ThOs3B2 [P6/mmm], compare: mixture by DFT (PBE) -> DFT-PBE atomic volume 13.91 Å3/atom, PBE formation energy -0.358 eV/atom
Cr2P2O7 [C2/m], compare: mixture by DFT (PBE) -> DFT-PBE atomic volume 12.43 Å3/atom, PBE formation energy -1.903 eV/atom, maximum atomic magnetic moment (PBE) 3.01 Bohr magnetons; vs observed: Cr2P2O7 (C2/c): volume 11.83 Å³/atom (140 K, diffraction)
Bi$_{2}$Ge$_{3}$Te$_{6}$ [R$\bar{3}$m, rhombohedral], compare: mixture by DFT (PBE) -> DFT-PBE atomic volume 31.56 Å3/atom, PBE formation energy -0.145 eV/atom; vs observed: formation enthalpy -266.9 kJ/mol (powder, 298 K, EMF of concentration cells); Bi2Ge3Te6 (R3m): volume 28.37 Å³/atom (diffraction)
strontium tantalum oxide (SrTa$_{2}$O$_{6}$) [P4/mmm, tetragonal], compare: structure by DFT (PBE) -> DFT-PBE atomic volume 14.00 Å3/atom, PBE formation energy -2.999 eV/atom; vs observed: SrTa2O6 (Pnma): volume 13.12 Å³/atom (diffraction)
NaIn$_{2}$PS$_{2}$ [I$\bar{4}$m2, tetragonal], compare: mixture by DFT (PBE) -> DFT-PBE atomic volume 27.32 Å3/atom, PBE formation energy -0.650 eV/atom
Au$_{4}$BrCl$_{3}$ [Pmm2, orthorhombic], compare: mixture by DFT (PBE) -> DFT-PBE atomic volume 32.83 Å3/atom, PBE formation energy -0.218 eV/atom
lanthanum rhodium germanide (La$_{2}$Rh$_{3}$Ge$_{5}$) [Ibam, orthorhombic], compare: mixture by DFT (PBE) -> DFT-PBE atomic volume 19.17 Å3/atom, PBE formation energy -0.837 eV/atom
UOI [P4/nmm], compare: mixture by DFT (PBE) -> DFT-PBE atomic volume 27.42 Å3/atom, PBE formation energy -1.981 eV/atom, maximum atomic magnetic moment (PBE) 2.19 Bohr magnetons